CoTl<sub>2</sub>Br<sub>2</sub>F<sub>2</sub> [C2/m] was studied in r2SCAN+U+rVV10, where its exfoliation energy equals 21.2 meV/Å^2, its E<sub>exf</sub> per atom equals 74 meV/atom and its ionization potential (IP) of the isolated layer equals 5.97 eV. The S<sub>Cd</sub> defect in ZnCdS<sub>2</sub> [Pna2<sub>1</sub>] (in the growth that favours it most) was studied in r2SCAN with HSE06 band edges, where its formation energy with the Fermi level at midgap equals 2.13 eV. The V<sub>Si</sub> defect in SnZn<sub>2</sub>SiN<sub>4</sub> [Pmn2<sub>1</sub>] was studied in r2SCAN with HSE06 band edges, where its (2+/+) CTL above the VBM equals 1.34 eV, its (2+/+) CTL below the CBM equals 1.21 eV, its (+/0) CTL above the VBM equals 1.68 eV, its (+/0) CTL below the CBM equals 0.88 eV, its (0/−) CTL above the VBM equals 2.42 eV and its (0/−) CTL below the CBM equals 0.13 eV. Ba on Fr's site in Fr3Lu(PO4)2 [P-3m1] (site 2d at 1/3 2/3 0.23) was studied in r2SCAN with HSE06 band edges (remark: further charges may be stable), where its no. of unpaired electrons for defect charge +1 equals 0.00 and its no. of unpaired electrons for defect charge 0 equals 1. Within r2SCAN with HSE06 band edges, the Zr<sub>Y</sub> defect in orthorhombic perovskite ScYO<sub>3</sub> is found to have a no. of unpaired electrons for defect charge +1 of 0.00, a no. of unpaired electrons for defect charge 0 of 1, a no. of unpaired electrons for defect charge -1 of 0.00, a no. of unpaired electrons for defect charge -2 of 1 and a no. of unpaired electrons for defect charge -3 of 0.00. Within r2SCAN+rVV10 with HSE06 band edges, the H<sub>i</sub> defect in HfSe<sub>3</sub> [P2<sub>1</sub>/m] is found to have a ZPL (h⁺ capture at q = 0) of 0.56 eV and a relaxation energy for hole capture in charge state 0 of 0.38 eV. Within DFT-r2SCAN, migration of the gold interstitial in ZnS [F-43m] (zinc-blende, q=+1) is found to have a ΔE<sub>m</sub> for 3D migration of 0.73 eV. Within r2SCAN+rVV10, the (110) surface of rock-salt NaBr [Fm-3m] (ending in NaBr over NaBr, from the bulk band edges) is found to have an electron affinity of 1.64 eV. In the lab, NaBr (Fm-3m) shows an electron affinity of 0.4 eV (experimental parameter quoted from the review by Poole et al.). Within DFT-r2SCAN, Pd as a dilute alloying solute in Ga<sub>2</sub>NiY [Cmcm] (remark: it replaces Ni) is found to have a ΔH<sub>soln</sub> (at solute saturation) of 0.17 eV and a volume change of the host lattice of 5.9 Å³ per solute atom. Within r2SCAN+rVV10, the (110) surface plane of Ga<sub>2</sub>Ag<sub>2</sub>Te<sub>3</sub>Se [C2] (top layer Ag, then Te, from the bulk band edges) is found to have an electron affinity of 4.25 eV. The (100) surface plane of Mg(ClO<sub>4</sub>)<sub>2</sub>·2H<sub>2</sub>O [C2/m] (top layer O, then O and 2 H, from the bulk band edges) was studied in DFT-HSE06, where its valence band maximum below the vacuum level equals 9.36 eV. An excess electron self-trapped as a small polaron in Th<sub>2</sub>S<sub>5</sub> [Pbcn] was studied in DFT-r2SCAN (remark: no self-trapped carrier was found), where its self-trapping energy equals 0.00 eV. Within r2SCAN+rVV10, MgHF3 [P21/m] is found to have a computed band gap of the monolayer of 8.59 eV and a computed monolayer direct band gap of 8.76 eV. Zn<sub>7</sub>MgSe<sub>8</sub> [F-43m] was studied in r2SCAN with HSE06 band edges, where its p-type pinning energy E<sub>pin</sub>(p) − E<sub>VBM</sub> equals -0.29 eV and its n-type pinning energy below the conduction band minimum equals -0.15 eV. The Te<sub>i</sub> defect in cinnabar-type HgTe (in the growth that favours it most) was studied in r2SCAN+rVV10 with HSE06 band edges, where its charge-state +2 formation energy (E<sub>F</sub> at the VB maximum) equals 0.90 eV, its charge-state +1 formation energy (E<sub>F</sub> at the VB maximum) equals 1.51 eV, its charge-state 0 formation energy (E<sub>F</sub> at the VB maximum) equals 1.52 eV and its charge-state -2 formation energy (E<sub>F</sub> at the VB maximum) equals 3.54 eV. Within DFT-HSE06, F on S's site in Al2S3 [I41/amd] (site 16h at 0 0.01 0.08) is found to have a (+/0) CTL above the VBM of 2.54 eV and a (+/0) CTL below the CBM of 0.05 eV. Within DFT-r2SCAN, the (10-11) surface plane of MnCa<sub>6</sub>N<sub>5</sub> [P6<sub>3</sub>/mcm] (top layer Ca, then N, N, Ca, Ca and Ca, from the bulk band edges) is found to have a valence band maximum below the vacuum level of 2.67 eV. The neutral V<sub>N</sub> defect in Zr<sub>4</sub>HfN<sub>4</sub> [I4/m] (N-rich) was studied in DFT-r2SCAN, where its unrelaxed E<sub>form</sub> equals 3.98 eV and its variation of the total magnetic moment equals 0.0 Bohr magnetons. CaGe<sub>3</sub>S<sub>4</sub> [Pm] was studied in r2SCAN+rVV10, where its convex hull distance ΔE<sub>hull</sub> equals 72 meV/atom, its E<sub>coh</sub> equals 4.12 eV atom⁻¹ and its D<sub>calc</sub> equals 3.88 g cm⁻³. The (0001) surface plane of PdBaNaH<sub>3</sub> [P6<sub>3</sub>/mmc] (top layer a half layer of Na, then BaPdH<sub>3</sub>, from the bulk band edges) was studied in DFT-HSE06, where its valence band maximum below the vacuum level equals 2.97 eV. Within r2SCAN+rVV10 with HSE06 band edges, the Sn<sub>Bi</sub> defect in orthorhombic Bi<sub>2</sub>Se<sub>3</sub> [Pnma] (site 4c at 0.01 0.25 0.17) (remark: further charges may be stable) is found to have a spectral width of the emission at T = 300 K (e⁻ capture, initial q = 0) of 0.27 eV. Within DFT-HSE06, the (31-1) surface plane of VInF<sub>4</sub> [C2/c] (top layer F, then F and F, from the bulk band edges) is found to have an electron affinity of 3.29 eV. Within DFT-r2SCAN, the (110) surface of PbF2 [Fm-3m] (ending in half a plane of PbF2 over PbF2) is found to have a surface energy per unit area of 0.30 J/m². Within DFT-r2SCAN, a neutral Y vacancy in tetragonal YOF [P4/nmm] (Y-rich) is found to have a formation energy E<sub>f</sub> of 13.20 eV.